Simulation summary

TiNbCo6 (P4/mmm), uniaxially strained by -1% along [001]
functional: PBEsol
volume: 11.2 Å³ per atom

ZnGeS2 (R-3m)
functional: PBEsol
volume: 17.4 Å³ per atom

silver antimony sulfide (AgSbS2) (R-3m)
functional: PET-MAD-S 1.6 (machine-learned potential)
volume: 21.3 Å³ per atom
expt.: AgSbS2 (C2/c): volume = 23.17 Å³/atom (diffraction)

cubic boron arsenide (F-43m)
functional: GFN1-xTB (tight binding)
volume: 13.1 Å³ per atom
expt.: volume = 13.63 Å³/atom (diffraction)

SrPbTi2O6 (P4mm)
functional: r2SCAN
volume: 12.1 Å³ per atom

Fe3Co3AsP2 (Pm)
functional: PBE
volume: 11.4 Å³ per atom

Co7NiSi8 (R3), (0001) plane strained biaxially by +0.75%
functional: PBEsol
volume: 10.7 Å³ per atom

aluminium arsenate (AlAsO4) (I-4)
functional: MACE-MPA-0 (machine-learned potential)
volume: 17.6 Å³ per atom
expt.: AlAsO4 (P3121): volume = 13.61 Å³/atom (173 K, diffraction)

AuAg2Cd (Fm-3m)
functional: r2SCAN
volume: 18.1 Å³ per atom

delafossite CuLaO2 (R-3m)
functional: optB88-vdW
volume: 18.5 Å³ per atom
expt.: volume = 18.10 Å³/atom (diffraction)

Ag5CuSn2 (Pmm2)
functional: PET-MAD-S 1.6 (machine-learned potential)
volume: 18.1 Å³ per atom

KMo3S3 (P6_3/m)
functional: PBE
volume: 21.9 Å³ per atom